| compound | symmetry | case | theory | remark | result | measured |
|---|---|---|---|---|---|---|
| alpha-elemental tin | Fd-3m | - | PET-OMAD, harmonic, on a structure that the potential relaxed and DFT didn't | without LO-TO splitting | top optical phonon 183 cm⁻¹ | Sn (alpha-Sn, diamond structure, Fd-3m): highest zone-centre phonon 197 cm⁻¹ (film, Raman spectroscopy) |
| B2 titanium nickelide | - | - | vdW-DF3-opt2 | - | volume 13.3 Å³ per atom | TiNi (P21/m): volume 13.64 Å³/atom (diffraction) |
| NaYTe4O10 | P4_2/nbc | - | r2SCAN0 | - | theoretical least direct gap 5.70 eV | - |
| åkermanite (dicalcium magnesium disilicate) | - | - | r2SCAN+D4 | - | theoretical least direct gap 5.74 eV | - |
| samarium monoaluminate | Pnma | - | optB88-vdW | - | energy of formation -3.61 eV per atom | formation enthalpy -1790 kJ/mol (perovskite, 298 K) |
| half-Heusler MnPtSn | F-43m | - | r2SCAN+rVV10 | - | cohesive energy 4.89 eV per atom | - |
| brucite (MDH) | - | - | BEEF-vdW | - | volume 9.2 Å³ per atom | volume 8.15 Å³/atom (diffraction) |
| CsDyZnTe3 | Cmcm | - | MS2 | - | volume 36.1 Å³ per atom | volume 35.46 Å³/atom (153 K, diffraction) |
| cadmium monoantimonide | Pbca | - | vdW-DF3-opt2 | - | volume 29.3 Å³ per atom | volume 28.46 Å³/atom (diffraction) |
| CaSnO3 | Pnma | - | vdW-DF2 | - | lattice constant a 5.834 Å; lattice constant b 8.112 Å; lattice constant c 5.648 Å | a = 3.93 Å (perovskite, cubic perovskite cell, on the paper's own axes) |
| YAG (Y3Al5O12) | Ia-3d | - | BEEF-vdW | - | bulk modulus 167 GPa | bulk modulus 180 GPa |
| TmPt3 | Pm-3m | - | BEEF-vdW, with its ensemble's spread | - | energy of formation -1.07 eV per atom | formation enthalpy -364 kJ/mol (give or take 0.022, by direct synthesis calorimetry) |
| HT-lithium cobalt dioxide | - | r2SCAN+U relaxed structure | evGW0 | - | theoretical band gap 3.41 eV | - |
| D03 triiron silicide | - | - | OFR2 | - | energy of formation -0.29 eV per atom | formation enthalpy -103 kJ/mol (at 298 K, by metal solution calorimetry) |
| tetragonal barium dicarbide | I4/mmm | - | vdW-DF2 | - | volume 24.2 Å³ per atom | - |
| bcc elemental barium | - | - | rVV10 | - | elastic constant C33 13.3 GPa; elastic constant C44 11.2 GPa; elastic constant C66 11.2 GPa | C44 9.5 GPa (300 K, inelastic neutron scattering) |
| CaFeSi2O6 | C2/c | - | BEEF-vdW | - | elastic constant C33 219 GPa; elastic constant C44 41.9 GPa; elastic constant C66 43.0 GPa | - |
| Pb3Bi(PO4)3 | Cc | with r2SCAN cell and atomic positions | B3LYP | - | theoretical least direct gap 5.52 eV | - |
| Na2Ti2As2O | I4/mmm | - | PBE+D3 | - | spin moment of Ti 0.30 μB | - |
| InPS4 | I-4 | with r2SCAN cell and atomic positions | QSGW | - | theoretical band gap 4.52 eV | band gap 3.44 eV |
| GdPd3 | Pm-3m | - | HSE06+D3 | - | lattice constant a 4.038 Å | a = 4.08 Å (diffraction) |
| post-perovskite CaPtO3 | - | - | HSE06 | - | energy of formation -1.62 eV per atom | - |
| NaSb | P2_1/c | - | PBE | - | lattice constant a 6.816 Å; lattice constant b 6.404 Å; lattice constant c 12.569 Å; cell angle β 117.30 degrees | a = 6.8, b = 6.34, c = 12.48 Å (experimental cell quoted from Crystal Structures 1, on the paper's own axes) |
| Heusler Mn2VAl | - | - | r2SCAN | - | spin moment of Mn 3.31 μB | ordered moment 1.5 μB (L21, for Mn, 298 K, neutron powder diffraction) |
| rock-salt europium sulphide | Fm-3m | - | PET-OMat, Reuss's bound at 300 K, on a structure that the potential relaxed and DFT didn't | - | bulk modulus 48 GPa | bulk modulus 61 GPa (298 K) |
| CeOs4P12 | Im-3 | - | r2SCAN+D3 | in its own antiferromagnetic order | net moment 0.00 μB per atom | - |
| La5Ge3 | P6_3/mcm | - | revPBE+D3 | - | lattice constant a 8.928 Å; lattice constant c 6.727 Å | a = 8.96, c = 6.8 Å (hexagonal) |
| Rb2Zn3(SeO3)4 | P2_1/c | - | PBE | - | volume 19.1 Å³ per atom | volume 17.32 Å³/atom (293 K, diffraction) |
| Sr4V2O4(Se2O5)(SeO3)4 | Fdd2 | - | revTPSS | - | lattice constant a 12.158 Å; lattice constant b 25.678 Å; lattice constant c 13.043 Å | a = 12.158, b = 25.161 Å (single crystal, 296 K, single-crystal X-ray diffraction, on the paper's own axes) |
| barium boride | Pm-3m | - | HSEsol | - | theoretical band gap 0.28 eV | - |
| ferroelectric lithium metatantalate | - | - | MS2 | - | lattice constant a 5.124 Å; lattice constant c 13.776 Å | a = 5.148, c = 13.767 Å (single crystal, single-crystal XRD) |
| Ba3V4O13 | C2/c | - | r2SCANh | - | volume 16.8 Å³ per atom | volume 16.68 Å³/atom (diffraction) |